According to HSE06, CuAuV$_3$ in I4mm has a theoretical band gap E$_g$ of 0.0 eV.
At the PBE0 level, TiHf$_2$SiC$_4$ in P3m1 (at 4 GPa) shows a theoretical band gap E$_g$ of 2.3 eV.
At the r²SCAN0 level, ZnHg$_3$CdTe$_5$ in Imm2 (at 2 GPa) shows a theoretical band gap E$_g$ of 1.5 eV.
At the LDA level, NiPdSi in P4/nmm (in the unit cell of PdNiGe) shows a theoretical band gap E$_g$ of 0.0 eV.
At the PBEsol level, CaSrO$_4$ in C2 (+3% isotropic strain within the (001) plane) shows a theoretical band gap E$_g$ of 3.0 eV.
At the HSE06 level, LaZnSi in I-4m2 (on the lattice of LaAuSi) shows a theoretical band gap E$_g$ of 0.0 eV.
According to GW (G0W0@HSE06), MgV2O6 in C2/m (-3.6% uniaxial strain along [100], other dimensions held) (remark: doubtful: a label or description may not fit the structure that was computed) has a theoretical band gap E$_g$ of 5.4 eV.
At the WC level, MoNbTa in Imma (in the unit cell of ZrNbMo) shows a theoretical band gap E$_g$ of 0.0 eV.
At the r2SCAN level, MnP-type cobalt monophosphide shows a theoretical band gap E$_g$ of 0.0 eV.
According to rev-vdW-DF2, WSTe in P$\bar{3}$m1 (+2.4% isotropic strain within the (0001) plane) has a theoretical band gap E$_g$ of 0.2 eV.
In the lab, CuAl0.5Ga0.5O2 (alloy, R-3m) shows a band gap of 2.84 eV (optical absorption). According to PBEsol+U, AlGaCu$_2$O$_4$ in Pnnm has a theoretical band gap E$_g$ of 1.7 eV.
At the HSE06 level, BaPbO$_3$ (barium plumbate) in Imma shows a theoretical band gap E$_g$ of 0.5 eV.
According to HSE06, Cs3H2F in Immm (at 1.5 GPa) has a theoretical band gap E$_g$ of 3.8 eV.
According to HSE03+SOC, Zr$_2$CaSrO$_6$ in Imm2 has a theoretical band gap E$_g$ of 5.0 eV.
According to HSE06, SrLaAsS in R3m (+1.8% shear strain between [11-20] and [0001]) has a theoretical band gap E$_g$ of 1.3 eV.
In the lab, unstrained MgTe (zincblende, F-43m) shows a band gap of 3.4 eV (direct, low temperature). According to GLLB-SC, NiAs-type MgTe in P63/mmc (+1.5% biaxial strain in the (11-20) plane) has a theoretical band gap E$_g$ of 2.4 eV.